monoclinic MgSnSi2O7 (C2, no. 5) by DFT-PBE -> incompressibility 148 GPa
orthorhombic Ge3SSe2 (Immm, no. 71) by DFT (r2SCAN) -> incompressibility 64 GPa
trigonal LiW3S6 (P-3m1, no. 164) by GFN1-xTB (tight binding) -> incompressibility 73 GPa
Pd by DFT (LDA) -> incompressibility 232 GPa; vs expt.: bulk modulus 181 GPa (fcc)
zinc-blende ZnSe (F-43m) by revPBE+D3(BJ) -> incompressibility 66 GPa; vs expt.: bulk modulus 62.4 GPa (zincblende)
trigonal ordered Cd0.375Hg0.625S (P3m1, no. 156) by PET-MAD-S 1.6 (machine-learned potential) -> incompressibility 56 GPa
tetragonal Ni6MgAlC2 (P4/mmm, no. 123) by MACE-MPA-0 (machine-learned potential) -> incompressibility 176 GPa
cubic AlCo (Pm-3m, no. 221), using the TiCo cell parameters by vdW-DF-cx -> incompressibility 118 GPa; vs expt.: unstrained AlCo (Pm-3m): bulk modulus 162 GPa